Calculated properties

- Ge2Sc2Se5 (P-3m1): rev-vdW-DF2 lattice parameter a 3.915 Å, unit-cell edge length c 15.92 Å, mass density 4.950 g/cm3, nearest-neighbor distance averaged over all atoms 2.721 Å, average spacing between adjacent layers 15.92 Å
- Ge3Si3N8 (P-6), C substituting for N (next to 3 Ge), 1 in 16: DFT (PBEsol) lattice parameter a 7.924 Å, unit-cell edge length c 2.991 Å, avg. dopant–NN distance (3 neighbors) 1.896 Å, volume change per atom 1.006 %
- O$_3$W (No. 113): DFT (PBEsol) lattice parameter a 7.572 Å, unit-cell edge length c 3.878 Å
- MnMoN$_2$ (No. 194): DFT (LDA) lattice parameter a 2.799 Å, unit-cell edge length c 10.38 Å, mass density 8.440 g/cm3, nearest-neighbor distance averaged over all atoms 2.052 Å, minimum interatomic distance 2.031 Å
- Ga5BAs6 (Pmm2), Se substituting for As (site 4 of 4), 1 in 12: DFT (PBEsol) lattice parameter a 3.917 Å, cell length b 11.93 Å, unit-cell edge length c 5.526 Å, avg. dopant–NN distance (4 neighbors) 2.543 Å, volume change per atom 1.219 %
- CdMgO$_4$Zn$_2$ (No. 6), $\mathrm{F_{O}}$ center (next to 1 Cd, 2 Mg and 1 Zn), 25% F substitution: DFT (PBE) lattice parameter a 4.976 Å, cell length b 3.327 Å, unit-cell edge length c 6.846 Å, avg. dopant–NN distance (4 neighbors) 2.255 Å, volume change per atom 6.390 %
- GeHfSi$_3$Ti (No. 5): DFT (PBEsol) lattice parameter a 4.933 Å, cell length b 8.436 Å, unit-cell edge length c 5.029 Å, mass density 6.978 g/cm3, nearest-neighbor distance averaged over all atoms 2.599 Å, interaxial angle β in the conventional cell 119.4 °
- Al$_3$GaO$_6$ (No. 146), $\mathrm{Sn_{Al}}$ center (site 2 of 3), 16.7% Sn substitution: DFT (r2SCAN) lattice parameter a 4.948 Å, unit-cell edge length c 13.22 Å, avg. dopant–NN distance (6 neighbors) 2.204 Å, volume change per atom 6.423 %
- RbTeTl (No. 62): DFT (PBEsol) lattice parameter a 8.104 Å, cell length b 5.110 Å, unit-cell edge length c 11.81 Å, mass density 5.671 g/cm3, nearest-neighbor distance averaged over all atoms 3.307 Å, minimum interatomic distance 3.156 Å
- ilmenite-type LiO$_3$Ta: DFT (PBE) lattice parameter a 5.255 Å, unit-cell edge length c 14.46 Å, mass density 6.795 g/cm3, nearest-neighbor distance averaged over all atoms 1.973 Å, minimum interatomic distance 1.926 Å; vs lab value: LiO3Ta (trigonal (3m), R3c): density = 7.46 g/cm³ (single crystal)
- Li (P-3m1), Ag substituting for Li, 1 in 72: DFT (PBEsol) lattice parameter a 3.053 Å, unit-cell edge length c 4.980 Å, avg. dopant–NN distance (12 neighbors) 2.919 Å, volume change per atom -1.415 %
- FeSe (No. 129): rev-vdW-DF2 (remark: doubtful) lattice parameter a 3.644 Å, unit-cell edge length c 5.461 Å, mass density 6.176 g/cm3, nearest-neighbor distance averaged over all atoms 2.300 Å, average spacing between adjacent layers 5.461 Å; vs lab value: a = 3.765, c = 5.518 Å (tetragonal), density = 6.7 g/cm³ (300 K)
- MnMoO$_4$ (No. 13), $\mathrm{Nb_{Mo}}$ center, sublattice concentration 1/4: DFT (LDA) (remark: not the ground state) lattice parameter a 4.446 Å, cell length b 5.415 Å, unit-cell edge length c 4.797 Å, avg. dopant–NN distance (6 neighbors) 1.981 Å, volume change per atom 1.041 %
- K2AlF5 (P4/mmm): DFT (PBEsol) lattice parameter a 5.898 Å, unit-cell edge length c 3.714 Å; vs lab value: a = 5.97, c = 3.7 Å (Cs2MnF5 structure type, tetragonal, powder)
- Ni3Cu (I4/mmm): DFT (PBE) lattice parameter a 3.548 Å, unit-cell edge length c 7.069 Å, mass density 8.942 g/cm3, nearest-neighbor distance averaged over all atoms 2.504 Å, minimum interatomic distance 2.504 Å
- HfSn3S8 (R-3m), Sb substituting for S (next to 3 Sn), 1 in 32: DFT (r2SCAN) lattice parameter a 7.467 Å, unit-cell edge length c 17.94 Å, avg. dopant–NN distance (3 neighbors) 2.873 Å, volume change per atom 1.662 %
- OSTi$_2$ (No. 44): DFT (PBEsol) lattice parameter a 2.984 Å, cell length b 6.096 Å, unit-cell edge length c 5.327 Å, mass density 4.928 g/cm3, nearest-neighbor distance averaged over all atoms 2.234 Å, minimum interatomic distance 2.194 Å
- AsMo (No. 109), $\mathrm{P_{As}}$ center, biaxial ε$_∥$ = +0.5% on (001), 10% P: DFT (PBEsol) lattice parameter a 3.343 Å, unit-cell edge length c 11.33 Å, avg. dopant–NN distance (6 neighbors) 2.459 Å, volume change per atom -0.952 %
- Cl$_8$MgMnZn$_2$, $\mathrm{Cu_{Zn}}$ center in a sheet, sublattice concentration 1/6: DFT (PBE) lattice parameter a 7.324 Å, cell length b 12.55 Å, vertical height h between the lowest and highest atoms 3.060 Å, avg. dopant–NN distance (6 neighbors) 2.520 Å, relative change in area per atom -0.188 %
- Al$_2$AsIn$_5$P$_6$ (No. 44), $\mathrm{Sn_{In}}$ center (site 3 of 5), 20% Sn substitution: DFT (PBE) lattice parameter a 4.170 Å, cell length b 4.193 Å, unit-cell edge length c 40.95 Å, avg. dopant–NN distance (4 neighbors) 2.593 Å, volume change per atom 1.782 %
- Na2LiSbO4 (P-6m2), under -1% of biaxial strain in the (0001) plane (on the ordered crystal's own axes): DFT (PBEsol) lattice parameter a 3.566 Å, unit-cell edge length c 9.310 Å
- CGe$_3$Si$_2$Sn$_2$ (No. 6), $\mathrm{Sb_{Sn}}$ center (next to 2 C), 12.5% Sb substitution: DFT (PBEsol) lattice parameter a 5.522 Å, cell length b 3.967 Å, unit-cell edge length c 7.785 Å, avg. dopant–NN distance (2 neighbors) 2.349 Å, volume change per atom 0.356 %
- Sb$_2$SiZn (No. 160), $\mathrm{Sn_{Si}}$ center, sublattice concentration 1/13: DFT (PBEsol) lattice parameter a 4.283 Å, unit-cell edge length c 20.79 Å, avg. dopant–NN distance (4 neighbors) 2.862 Å, volume change per atom 0.941 %
- IrO$_4$Ti (No. 65): DFT (PBEsol) lattice parameter a 6.416 Å, cell length b 6.454 Å, unit-cell edge length c 3.065 Å
- rutile HfO$_2$: DFT (PBEsol) lattice parameter a 4.830 Å, unit-cell edge length c 3.210 Å
- w-BN (P63mc), Se substituting for N, 1 in 18: DFT (r2SCAN) lattice parameter a 2.595 Å, unit-cell edge length c 4.304 Å, avg. dopant–NN distance (4 neighbors) 1.876 Å, volume change per atom 6.117 %
- B$_4$GaN$_3$P$_2$ (No. 160): DFT (PBEsol) lattice parameter a 2.961 Å, unit-cell edge length c 36.72 Å
- AlAs$_2$Ga$_5$P$_4$ (No. 156), $\mathrm{Zn_{Ga}}$ center (site 3 of 5), sublattice concentration 1/15: DFT (PBE) lattice parameter a 3.947 Å, unit-cell edge length c 19.58 Å, avg. dopant–NN distance (4 neighbors) 2.420 Å, volume change per atom -0.327 %
- Au$_5$Sb (No. 155), $\mathrm{Cd_{Sb}}$ center, sublattice concentration 1/4: DFT (PBEsol) lattice parameter a 5.079 Å, unit-cell edge length c 14.40 Å, avg. dopant–NN distance (12 neighbors) 2.912 Å, volume change per atom -1.442 %
- Fe3Sn (P63/mmc), Pb substituting for Sn, 16.7% Pb: DFT (PBEsol) lattice parameter a 5.387 Å, unit-cell edge length c 4.254 Å, avg. dopant–NN distance (12 neighbors) 2.737 Å, volume change per atom 1.317 %
- BCa$_3$N$_3$ (No. 123): DFT (PBE) lattice parameter a 3.571 Å, unit-cell edge length c 8.170 Å, mass density 2.759 g/cm3, nearest-neighbor distance averaged over all atoms 1.910 Å, mean nearest-neighbour distance of Ca 2.349 Å; vs lab value: a = 3.549, c = 8.214 Å (diffraction)
- Hf$_3$N$_4$ (No. 227): DFT (PBEsol) lattice parameter a 8.984 Å